DFT results

rev-vdW-DF2 run on graphite (C) [P6₃/mmc, hexagonal], free-standing 2D crystal, 2L (remark: doubtful) finished: work function = 4.45 eV [experiment: C (graphene, P63/mmc): work function 4.34 eV (monolayer, film)]
GGA-PBE run on Cu, (0001)-oriented slab, with a thickness of about 8 Å finished: work function = 4.89 eV
GGA-PBE run on In₂Pt (111) [Fm-3m, cubic], t_film = 3.7 Å finished: work function = 3.89 eV
AM05 run on Ni₂Fe (110) [I4/mmm, tetragonal], t_film = 3.6 Å finished: work function = 4.45 eV
GGA-PBE run on AlB₂P₂As (11-20) [P3m1, trigonal], t_film = 5.2 Å finished: work function = 5.25 eV
GGA-PBEsol run on NbTa₃C₂S₄, free-standing 2D crystal (remark: doubtful) finished: work function = 5.51 eV
GGA-PBEsol run on Cd₂SSe (110) [P4/mmm, tetragonal], t_film = 8.3 Å finished: work function = 5.08 eV
r²SCAN+D3(BJ)-ATM+SOC run on CdI2-type TiTe₂, free-standing 2D crystal, 3L finished: work function = 4.89 eV [experiment: TiTe2 (1T-CdI2 type, P-3m1): work function 5.5 eV ((001) face, very-low-energy electron diffraction)]
GGA-PBEsol run on Cu₃Pt (010) [C2/m, monoclinic], t_film = 6.8 Å finished: work function = 4.66 eV
DFT-LDA run on monoclinic CoGe [C2/m], (100) surface, 5.6 Å film finished: work function = 4.75 eV
PBE+D3 run on SnCuO₂ [P4mm, tetragonal], free-standing 2D crystal, 2L finished: work function = 5.16 eV
GGA-PBE run on Ti₃ZrN₄ (010) [C2/m, monoclinic], t_film = 4.6 Å finished: work function = 2.79 eV
GGA-PBE run on TaNbN [P4/nmm], (100) surface, 4.7 Å film finished: work function = 3.79 eV
GGA-PBEsol run on NbHfCN (11-20) [P3m1, trigonal], t_film = 4.6 Å finished: work function = 3.86 eV
GGA-PBE run on NiPdGe₂ (100) [Pmn2₁, orthorhombic], t_film = 7.1 Å finished: work function = 4.48 eV
GGA-PBE run on In₂SeS, antimony substituting for selenium in a sheet, doped with 25% antimony (remark: doubtful) finished: work function = 5.84 eV
GGA-PBE run on Mo₆C₅ (110) [C2/m, monoclinic], t_film = 8.9 Å finished: work function = 4.04 eV
GGA-PBEsol run on Fe₂O₃ (0001) [R-3c, rhombohedral], t_film = 4.4 Å (remark: doubtful) finished: work function = 4.04 eV [experiment: Fe2O3 (α, R-3c): work function 5.4 eV (single crystal, (0001) face, polished and annealed)]
PW91 run on Y₂BNBr₂, carbon substituting for nitrogen in a sheet, 1/4 substitution (remark: doubtful) finished: work function = 4.64 eV
rev-vdW-DF2 run on TiHfN₂ (110) [P4/mmm, tetragonal], t_film = 4.4 Å finished: work function = 2.80 eV
r²SCAN run on Pd2SiGe [Pmc21], (010) surface, 18.5 Å film finished: work function = 4.34 eV
r²SCAN+D3(BJ) run on face-centered cubic Al (311), t_film = 6.1 Å finished: work function = 4.27 eV [experiment: Al (Fm-3m): work function 4.3 eV (approximate value)]
DFT-LDA run on PtCo, (11-20)-oriented slab, ~8 Å slab cut parallel to {110} of the cubic parent structure, with Ir occupying the outermost Co sites finished: work function = 5.53 eV
r²SCAN run on HfTiSi2 [P21/m], (010) surface, 3.7 Å film finished: work function = 4.20 eV
r²SCAN run on Al₆NbTa (010) [C2/m, monoclinic], t_film = 9.6 Å finished: work function = 4.38 eV
GGA-PBE run on Lu [P63/mmc], (10-10) surface, 15.2 Å film finished: work function = 3.47 eV [experiment: Lu (P63/mmc): work function 3.14 eV (thermionic)]
DFT-LDA run on TaC [F-43m], (110) surface, 10.2 Å film finished: work function = 4.33 eV [experiment: TaC (Fm-3m): work function 3.8 eV]
GGA-PBEsol run on face-centered cubic Sn (111), t_film = 13.9 Å finished: work function = 3.90 eV [experiment: Sn (I41/amd): work function 4.39 eV (approximate, photoelectric threshold)]
PW91 run on NiAl, (110) film, about 8 Å thick finished: work function = 4.74 eV
optB86b-vdW run on orthorhombic PdGe (010), t_film = 5.3 Å (remark: doubtful) finished: work function = 4.62 eV
GGA-PBE run on Ni₂Pt (100) [Immm, orthorhombic], t_film = 6.7 Å finished: work function = 4.68 eV
GGA-PBE run on SnZrHfSe₆ [P312, trigonal], free-standing 2D crystal, 3L (remark: doubtful) finished: work function = 5.70 eV